r2SCAN predicts that the (010) surface of Sc6IrCo5 (Cmmm) (6.6 Å film) (remark: doubtful) has a magnetic moment of 0.2 μB/atom.
vdW-DF predicts that a sheet of Hf3Ti2S10 has an ionization potential of 6.3 eV.
PET-MAD-S 1.6 (machine-learned potential) gives Hg2ZnTe3 (I-4m2) (remark: without LO-TO splitting) a highest zone-center phonon of 172 cm-1.
HSE06 predicts that Li_{Ta} in fergusonite lutetium tantalate (C2/c) (sublattice concentration 1/4) has a calculated widest gap near the Fermi level of 2.834 eV, a calculated gap between filled and empty levels of 2.445 eV, a net spin moment of the cell of 4 μB and a largest spin moment on one atom of 0.801 μB.
HSE06+D3(BJ) gives As_{S} in W3MoS2Se6 (P-6m2) (sublattice concentration 1/6) (remark: doubtful) a net spin moment of the cell of 0.500 μB and a largest spin moment on one atom of 0.095 μB.
r2SCAN predicts that Zr4N3O (Cmmm) has a bulk modulus of 239 GPa.
r2SCAN predicts that the (001) surface of Ta2V2C3 (C2/m) (5.0 Å film) has a density of states within about 0.2 eV of the Fermi level of 0.497 states/eV per atom.
HISS gives a (100) slab of AlBP2 (Pmn21) (slab thickness = 8.6 Å) a calculated smallest direct gap of 2.739 eV.
r2SCAN+SOC gives PdAu12In6 intermetallic (R-3) a formation energy of -0.2 eV/atom.
vdW-DF gives a (100) slab of AuAg8 intermetallic (I4/mmm) (slab thickness = 4.3 Å) (remark: doubtful: it includes the strain energy of another functional's geometry) a surface energy of 0.9 J/m2.
r2SCAN predicts that BeZn3SeTe3 (Cm) has a volume of 26 Å³/atom.
HSE06 predicts that a (010) slab of yttrium bismuth selenide Y6BiSe5 (C2/m) (slab thickness = 12.3 Å) has a density of states within about 0.2 eV of the Fermi level of 0.354 states/eV per atom.
rev-vdW-DF2 predicts that a (110) slab of PbHfO3 (lead hafnate) (C2/m) (slab thickness = 14.9 Å) has a calculated smallest direct gap of 2.718 eV. Measurements on bulk PbHfO3 (perovskite, Pbam) find a band gap of 3.4 eV (optical measurement).
HSE06 gives a (010) slab of barium silver bismuth sulfide BaAgBiS3 (P21/m) (slab thickness = 8.2 Å) a surface energy of 0.4 J/m2.
PBEsol gives V14MoIr intermetallic (P4/mmm) a density of states within about 0.4 eV of the Fermi level of 1.292 states/eV per atom.
r2SCAN predicts that the (001) surface of Ag3Sn4 (C2/m) (5.5 Å film) has a mean distance to the nearest neighbour of 2.824 Å, a distance between the film's outermost nuclei of 3.751 Å and a shortest distance between two atoms of 2.821 Å.